Simulation summary

When Li2PdIn in F-43m is calculated with PW91, the atomic volume is 16.7 Å³/atom.

When Sn2GeSi5 in P3m1 is calculated with PBEsol, the atomic volume is 23.3 Å³/atom.

When Ta2O5 in C2/m (+1% biaxial strain in the (100) plane) is calculated with PET-OMat-S (machine-learned potential), the atomic volume is 18.9 Å³/atom. Experimentally, unstrained Ta2O5 (Pmmm) has a volume of 12.73 Å³/atom (diffraction).

When LiIn7 in P-6m2 is calculated with LDA, the atomic volume is 23.5 Å³/atom.